{"compound": "TlFe2Br8", "space_group": "C2/m, #12", "method": "HSE06", "sizes of the largest moments within atomic spheres (Fe) [μB]": 3.87, "sizes of the largest moments within atomic spheres (Tl) [μB]": 0.22, "sizes of the largest moments within atomic spheres (Br) [μB]": 0.16}
{"compound": "MgZrRhIr", "space_group": "F-43m", "method": "r2SCAN", "states at the Fermi level per eV per atom of its element (Zr 4d)": 0.17, "states at the Fermi level per eV per atom of its element (Rh 4d)": 0.22, "states at the Fermi level per eV per atom of its element (Ir 5d)": 0.10}
{"compound": "Sr2PdIn8", "space_group": "P4/mmm, #123", "method": "r2SCAN", "interband ε2 (0.5 eV)": 89, "interband ε2 (0.75 eV)": 84, "interband ε2 (1 eV)": 57, "interband ε2 (1.25 eV)": 42, "interband ε2 (1.5 eV)": 36, "interband ε2 (2 eV)": 19}
{"compound": "MgNiCu4Zn2", "space_group": "P4/mmm, #123", "method": "r2SCAN", "nearest neighbours (Cu–Zn) [Å]": 2.51, "nearest neighbours (Ni–Cu) [Å]": 2.51, "nearest neighbours (Mg–Cu) [Å]": 2.64}
{"compound": "Ba4Ga3Si", "space_group": "Pmm2, #25", "method": "r2SCAN", "net magnetic moment [μB/atom]": 0.00}
{"compound": "Cs2LiPa2Se6", "space_group": "C2/m, #12", "method": "r2SCAN+rVV10", "net magnetic moment [μB/atom]": 0.09}
{"compound": "C14H18Cl2N2Pd", "space_group": "P-1, #2", "method": "HSE06", "calculated least direct gap [eV]": 4.17, "calculated band gap with spin-orbit coupling [eV]": 4.05}
{"compound": "Ti2RhIr", "space_group": "Cmmm, #65", "method": "r2SCAN", "field gradient Vzz (Ti) [×10²¹ V/m²]": -1.39, "field gradient's asymmetry (Ti)": 0.78, "quadrupole coupling size (Ti) [MHz]": 8.33, "highest NQR line (Ti) [MHz]": 1.67, "field gradient Vzz (Rh) [×10²¹ V/m²]": 3.05, "field gradient's asymmetry (Rh)": 0.42}
{"compound": "SrGeP", "space_group": "P4/nmm, #129", "method": "r2SCAN+rVV10", "formation energy [eV/atom]": -0.77}
{"compound": "Sr2NiAg", "space_group": "Amm2, #38", "method": "r2SCAN", "states at the Fermi level [per eV per atom]": 0.52}
{"compound": "SrIrCu3", "space_group": "Cmcm, #63", "method": "r2SCAN", "colour CIELAB (L*)": 78, "colour CIELAB (a*)": -1, "colour CIELAB (b*)": 2, "colour CIELAB (C*)": 2}
{"compound": "RbBiCu2Cl6", "space_group": "R-3, #148", "method": "r2SCAN+rVV10", "energy above hull [meV/atom]": 72, "cohesive energy [eV/atom]": 3.12, "density [g/cm³]": 3.53, "formation energy with spin-orbit coupling [eV/atom]": -1.130}
{"compound": "SrBiO2F", "space_group": "P21/m, #11", "method": "r2SCAN", "elastic constant (C44) [GPa]": 31.2, "elastic constant (C55) [GPa]": 13.5, "elastic constant (C66) [GPa]": 26.4, "elastic constant (C15) [GPa]": -5.9, "elastic constant (C25) [GPa]": -10.6, "elastic constant (C35) [GPa]": -17.8}
{"compound": "Sr6CaMn4O13", "space_group": "P21, #4", "method": "r2SCAN+U", "electron density of states mass [m_e]": 10, "effective density of conduction states at 300 K [per cm³]": 8.4e+20, "distance to the next conduction band of its spin [eV]": 0.06, "hole mass [m_e]": 35, "hole density of states mass [m_e]": 13, "effective density of valence states at 300 K [per cm³]": 1.2e+21}
{"compound": "C4H7BrINS2", "space_group": "Cc, #9", "method": "r2SCAN+rVV10", "hole mass (at 2° from a) [m_e]": 1.9, "hole mass (along b) [m_e]": 2.8, "hole mass (at 2° from the normal to the ab plane) [m_e]": 19}
{"compound": "Ti4V3Ni5", "space_group": "Amm2, #38", "method": "r2SCAN", "calculated band gap [eV]": 0.00}
{"compound": "Li3Ni(BO3)2", "space_group": "P-1", "method": "r2SCAN+U shifted to the HSE06 gap", "refractive index at 589 nm (at 37° from b)": 1.72, "refractive index at 589 nm (at 55° from a)": 1.95, "refractive index at 589 nm (at 37° from a)": 2.13}
{"compound": "CsHgCl3", "space_group": "P32, #145", "method": "r2SCAN+rVV10", "nearest neighbours (Hg–Cl) [Å]": 2.42, "nearest neighbours (Cs–Cl) [Å]": 3.53}
{"compound": "La2ZnBi4", "space_group": "P-4m2, #115", "method": "r2SCAN+rVV10", "remark": "metallic, and in good metals electrons carry most of the heat", "bulk over shear modulus": 1.80, "longitudinal sound speed [km/s]": 3.27, "transverse sound speed [km/s]": 1.85, "mean sound speed [km/s]": 2.06, "Debye temperature [K]": 196, "minimum lattice thermal conductivity [W/(m K)]": 0.40}
{"compound": "Li2PbOsCl8", "space_group": "P-1, #2", "method": "r2SCAN+rVV10", "hole mass (along c) [m_e]": 0.99, "hole mass (at 11° from the normal to the ac plane) [m_e]": 28}
{"compound": "TmCu2Ge2", "space_group": "I4/mmm, #139", "measured": "volume 16.46 Å³/atom (diffraction)", "method": "r2SCAN", "volume [Å³/atom]": 16.3}
{"compound": "Tl3Mg2MnCl9", "space_group": "P-3m1, #164", "method": "r2SCAN+U+rVV10", "net magnetic moment [μB/atom]": 0.00}
{"compound": "Cs3Rb2NaAs2", "space_group": "P3m1, #156", "method": "HSE06", "calculated least direct gap [eV]": 0.67, "calculated band gap with spin-orbit coupling [eV]": 0.38}
{"compound": "Mn2Au3Zn", "space_group": "Cmmm", "method": "r2SCAN + spin-orbit coupling", "magnetic anisotropy constant [MJ/m³]": 0.52, "magnetic anisotropy energy [meV per magnetic atom]": 0.16, "magnetic anisotropy field [T]": 2.5, "magnetic hardness parameter": 1.52, "bound on the energy product [kJ/m³]": 56, "spin magnetisation [T]": 0.53}